Calculated properties

Within PBE, Fe₂Co₄CdSi (space group No. 166) (constrained to the Fe₂Co₄ZnSi lattice) is found to have a maximum local spin moment of 2.802 μ_B.
Within optB88-vdW, TaNb2N3 (space group Cm) is found to have a density of states N(E) averaged over approximately EF ± 0.2 eV of 0.086 states/eV per atom.
Within PBE, TlInClBr (space group No. 99) (remark: doubtful) is found to have an effective mass of electrons of 0.17 mₑ.
Within GFN1-xTB (tight binding), Sn2GeSi (space group P-4m2) (at 3 GPa) (remark: without LO-TO splitting) is found to have a highest phonon wavenumber at q = 0 (without LO–TO splitting) of 364 cm^-1.
Within SevenNet-0 (machine-learned potential), Pd₃Fe (space group No. 221) (constrained to the Ni₃Fe lattice) is found to have a compression modulus of 246 GPa. In experiments on Pd3Fe (atomically ordered cubic (Cu3Au type), Pm-3m), the bulk modulus is 183 GPa (high-pressure powder neutron diffraction).
Au₂Ag₃Cu₃ (space group No. 99) was studied in PET-MAD-S 1.6 (machine-learned potential), where its Hill shear modulus equals 38.08 GPa, its VRH Young's modulus equals 102.4 GPa, its elastic stiffness coefficient c11 equals 152.2 GPa, its elastic stiffness coefficient c12 equals 91.73 GPa, its elastic stiffness coefficient c13 equals 93.42 GPa and its elastic stiffness coefficient c33 equals 130.1 GPa.
Within PBEsol, ordered Ba₀.₅Sr₀.₅TiO₃ (space group No. 225) (ε_biax = +2.4% in the (001) plane, all other strains zero) is found to have a calculated Eg^dir of 1.682 eV. Measurements on Ba0.5Sr0.5TiO3 (alloy, Pm-3m) find a smallest direct gap of 3.96 eV (film, optical transmittance).
Within optB86b-vdW, SnHg₃Se₂Te₂ (space group No. 6) (remark: doubtful: it includes the strain energy of another functional's geometry) is found to have a formation enthalpy of -0.1 eV per atom.
Within HSEsol, EuSrAsI (space group No. 160) (under +4.5% shear between [1-100] and [0001]) is found to have a maximum local spin moment of 6.730 μ_B.
Within PBE+D3(BJ), MgZn2Te3 (space group P63mc) (on the lattice of CdZn2Te3) is found to have a calculated energy gap of 1.4 eV.
Within r2SCAN+rVV10, Nb₂RuAg (space group No. 123) is found to have a density of states N(E) averaged over approximately EF ± 0.2 eV of 0.919 states/eV per atom and a Fermi velocity averaged over the Fermi surface of 3.960 10⁵ m/s.
CaTi₂GeO₆ (space group No. 225) was studied in SevenNet-l3i5 (machine-learned potential) (remark: without LO-TO splitting), where its highest phonon wavenumber at q = 0 (without LO–TO splitting) equals 890 cm^-1.